First-principles data

Task: estimate the HSE06@PBE result for trigonal lanthanum lutetium oxide in P3m1, #156 (under uniaxial strain of -1.5% in the [11-20] direction).
Answer: calculated band gap 5.92 eV
In experiments on unstrained LaLuO3 (perovskite, Pnma), the optical gap is 5.6 eV.

Q: What does HISS+SOC give for rutile NbO2 in P42/mnm?
A: The calculated band gap is 0.00 eV.
As measured, NbO2 (I41/a) has a band gap of 0.88 eV.

Q: What does LDA give for tetragonal BaMnAs in P4/nmm, #129?
A: The density of states within about 0.2 eV of the Fermi level is 0.705 states/eV per atom, the spin polarisation near the Fermi level is -30.77 % and the largest spin moment on one atom is 1.810 μB.

Task: estimate the HSE06 result for rhombohedral Sb2AsTe in R-3m, #166.
Answer: formation energy 0.08 eV/atom

Task: estimate the r2SCAN result for tetragonal Hf7Si in I4/mmm, #139.
Answer: density of states within about 0.2 eV of the Fermi level 1.077 states/eV per atom

Q: What does HSE06 give for triclinic CdHg2ZnS4 in P1, #1?
A: The formation energy is -0.52 eV/atom.

Task: estimate the PBEsol result for huanzalaite (magnesium tungstate) (under uniaxial strain of +0.75% in the [100] direction).
Answer: calculated band gap 3.31 eV
Experiment gives unstrained MgWO4 (wolframite, monoclinic, P2/c) a band gap of 4.06 eV.

Task: estimate the MACE-MPA-0 (machine-learned potential) result for orthorhombic W2IrPt in Pmmm, #47.
Answer: volume 15.3 Å³/atom

Task: estimate the r2SCAN+SOC result for tetragonal YPd5Al4 in P4/mmm, #123 (lattice fixed to that of ScPd5Al4) (remark: doubtful).
Answer: density of states within about 0.2 eV of the Fermi level 0.353 states/eV per atom

Task: estimate the PBEsol result for monoclinic Ca2RuSbO6 in C2/m, #12 (lattice fixed to that of Ca2RuBiO6).
Answer: density of states within about 0.2 eV of the Fermi level 0.353 states/eV per atom, spin polarisation near the Fermi level -91.36 % and largest spin moment on one atom 0.782 μB

Q: What does HSE06 give for tetragonal CuIn3As2S2 in P-4m2, #115?
A: The calculated band gap is 0.67 eV.

Task: estimate the HSE06 result for chalcopyrite copper aluminum ditelluride.
Answer: lattice constant a 6.073 Å, lattice constant c 12.02 Å, density 5.181 g/cm³, mean distance to the nearest neighbour 2.614 Å, shortest distance from Cu to its first shell of neighbours 2.607 Å and longest distance from Cu to its first shell of neighbours 2.607 Å
Experiment gives it a = 5.976, c = 11.8 Å (chalcopyrite, 298 K) and a density of 5.47 g/cm³ (chalcopyrite, 298 K).

Task: estimate the rVV10 result for HfFeH in Pmma.
Answer: density of states within about 0.2 eV of the Fermi level 0.356 states/eV per atom, spin polarisation near the Fermi level 66.67 %, largest spin moment on one atom 1.069 μB, magnetocrystalline anisotropy (positive for an easy axis) -0.004 meV/atom, magnetocrystalline anisotropy per volume (positive for an easy axis) -0.058 MJ/m³ and orbital moment of the most magnetic element 0.039 μB

Q: What does SCAN0 give for tetragonal Na2ZnSiTe4 in I-4, #82?
A: The calculated smallest direct gap is 3.535 eV.

Q: What does r2SCAN give for Ba2MnTeO6 in P4/mmm (P4/mmm order with 67% unlike pairs)?
A: The density of states within about 0.4 eV of the Fermi level is 0.117 states/eV per atom, the spin polarisation near the Fermi level is -4.19 %, the largest spin moment on one atom is 3.963 μB and the energy relative to the Fm-3m order is 78.21 meV/atom.
Measurements on Ba2MnTeO6 (Fm-3m) find an ordered moment of 4.34 μB (for Mn, 2.1 K, neutron powder diffraction).

Task: estimate the rev-vdW-DF2 result for rhombohedral Ba2SBr2 in R-3m, #166.
Answer: calculated band gap 3.15 eV